As2AuCs4Li (#12) | evGW@r2SCAN | calculated smallest direct gap: 2.145 eV
O6Sc2Sr3 (#139) | WC | calculated smallest direct gap: 2.537 eV
Ag2LiInBr2Cl4 (P1), on the lattice of Na2LiInBr2Cl4 | vdW-DF3-opt1 | calculated smallest direct gap: 1.509 eV
CuFr5O2Te (#123) | optPBE-vdW | calculated smallest direct gap: 0.163 eV
As2Ga7P3Sb2 (#160) | HISS | calculated smallest direct gap: 0.686 eV | hole mass (harmonic mean over directions): 0.217 m_e
GeSiC2 (P-4m2) | GW (G₀W₀@r2SCAN) | calculated smallest direct gap: 2.772 eV
ordered AlP0.75As0.25 (#160), ε_biax = -1% in the (0001) plane | r2SCAN+D3(BJ) | calculated smallest direct gap: 2.573 eV
H2SSn (#8) | hybrid DFT (HSE06) | calculated smallest direct gap: 3.174 eV
BInPSb (#160), [0001] axis strained by -1.5%, remaining dimensions unchanged | DFT (LDA) | calculated smallest direct gap: 0.570 eV
Al3As2CuTe2 (#115) | BEEF-vdW | calculated smallest direct gap: 0.900 eV
MgTe (magnesium telluride) (#59) | DFT (r2SCAN) | calculated smallest direct gap: 3.017 eV; vs experiment: MgTe (F-43m): band gap = 3.5 eV (quoted in the Experimental column of Table 1)
Mg3N2 (trimagnesium dinitride) (#164) | revTPSS | calculated smallest direct gap: 1.578 eV; vs experiment: Mg3N2 (anti-bixbyite, Ia-3): band gap = 2.8 eV